According to PBE+D3, a sheet of GaIn3Te2Se2 has a hole eff. mass (directional harmonic avg.) of 0.241 m0.

According to DFT-PBEsol, K2NaAlF6 (Fm-3m) (+1% biaxial strain in the (111) plane) (remark: doubtful) has a hole eff. mass (directional harmonic avg.) of 3.717 m0.

According to DFT (LDA), NbTaLi8K2O10 (#1) (ε_biax = -0.8% in the (010) plane) (remark: doubtful) has an effective mass of electrons of 6.57 m0.

At the DFT-r2SCAN level, NbBa2InO6 (#123) (pressure: 1.5 GPa) shows a mean atomic volume of 14.3 Å³/atom.

At the rev-vdW-DF2 level, BVO (BiVO4) (#115) (remark: doubtful) shows a mean atomic volume of 11.9 Å³/atom. As measured, BiVO4 (Pbcn) has a volume of 13.51 Å³/atom (diffraction).

According to SevenNet-l3i5 (machine-learned potential), AlInS3 (#194) (+1% strain applied along the [11-20] axis) has a strain energy of 0.341 meV per atom and a uniaxial stress (tension positive) of 0.510 GPa.

According to r2SCAN+rVV10, MoSn3S8 (R-3m) has a highest spin magnetic moment among all atomic sites of 1.570 Bohr magnetons.

According to WC, WSnO5 (#8) (ε_biax = +1.5% in the (001) plane) has a calculated band gap of 2.09 eV.

According to PET-MAD-S 1.6 (machine-learned potential), RuAlLa (#74) (ε_biax = +2.25% in the (001) plane) has a mean atomic volume of 20.8 Å³/atom.

According to PBE+D3(BJ), In8Te3Se3S2 (#156) ([11-20], [0001] shear strain component = +1.2%) has a mean nearest-neighbour (NN) spacing of 2.701 Å, a minimum first-shell distance around Se of 2.675 Å and a longest center-to-vertex distance in the Se coordination polyhedron of 2.680 Å.

According to revPBE, Al2ScLaO6 (#155) (remark: doubtful: it includes the strain energy of another functional's geometry) has an enthalpy of formation of -2.99 eV atom⁻¹.

At the PBEsol+D3(BJ) level, lithium gallium oxide (LiGaO2) (#123) shows a calculated smallest direct gap of 1.014 eV. As measured, LiGaO2 (orthorhombic, Pna21) has a band gap of 5.6 eV.

At the DFT (LDA) level, CrMnP2S6 (C2) (+1.5% biaxial strain in the (001) plane, other dimensions held) (remark: doubtful: the average over energy may be far from the value at the Fermi level itself, and can even change the other way) shows a N(E) within ~0.2 eV of EF of 0.232 states/eV per atom and a spin polarisation of the electronic states near the Fermi level of -82.32 %.

According to HSE06@PBE, 1:2 ordered perovskite barium magnesium niobate (pressure: 10 GPa) has a calculated smallest direct gap of 4.936 eV.

According to DFT-PBE, chalcopyrite silver aluminium selenide (-4.5% biaxial (100) strain at constant perpendicular cell length) has a mean nearest-neighbour (NN) spacing of 2.418 Å, a minimum first-shell distance around Ag of 2.583 Å and a longest center-to-vertex distance in the Ag coordination polyhedron of 2.594 Å.

According to r2SCAN+D3(BJ), antimony sulfide (Sb2S3) (#12) (ε_biax = -3% in the (001) plane) has a strain energy of 9.383 meV per atom and a direction-averaged in-plane stress σip (positive for tension) of -1.878 GPa.

At the DFT-PBE level, Nb2Zr2N3 (I4/mmm) (+2.4% uniaxial strain along [110]) shows a N(E) within ~0.2 eV of EF of 0.473 states/eV per atom, a strain energy of 6.720 meV per atom and a uniaxial stress (tension positive) of 6.991 GPa.

According to DFT-PBEsol, NiCo2IrSi4 (#6) has a lattice constant a of 5.365 Å, a lattice constant b of 3.018 Å, a lattice parameter c of 5.981 Å, a volumetric mass density of 8.250 g cm⁻³, a mean nearest-neighbour (NN) spacing of 2.283 Å and an angle β between the conventional lattice vectors a and c of 90.72 °.

At the DFT-PBEsol level, Pd7PtSi4 (#25) shows a volumetric mass density of 10.37 g cm⁻³, a mean nearest-neighbour (NN) spacing of 2.451 Å, a lattice constant a of 3.802 Å, a lattice constant b of 5.507 Å, a lattice parameter c of 8.049 Å and an average first-shell bond length around the Pd site of 2.748 Å.

At the r2SCAN+rVV10 level, InN (P63/mmc) shows an energy difference ΔE with respect to the wurtzite phase of 326.9 meV per atom.

At the DFT-r2SCAN level, In2AsSb (#115) (using the In2PSb cell parameters) (remark: without LO-TO splitting) shows a highest optical phonon frequency at Γ of 214 cm^-1.

According to DFT-PBEsol, CrIr3 (Pm-3m) has a N(E) within ~0.2 eV of EF of 0.715 states/eV per atom, a Fermi velocity averaged over the Fermi surface of 5.636 10⁵ m/s, a spin polarisation of the electronic states near the Fermi level of 40.85 % and a highest spin magnetic moment among all atomic sites of 1.636 Bohr magnetons.

According to DFT-PBEsol, GeTiO4 (#65) (using the GeSiO4 cell parameters) has an effective mass of electrons of 0.67 m0.

According to DFT-PBEsol, SnSi3O8 (#5) (ε_biax = -2.4% in the (001) plane) has a hole eff. mass (directional harmonic avg.) of 3.485 m0, a strain energy of 2.562 meV per atom and a direction-averaged in-plane stress σip (positive for tension) of -0.767 GPa.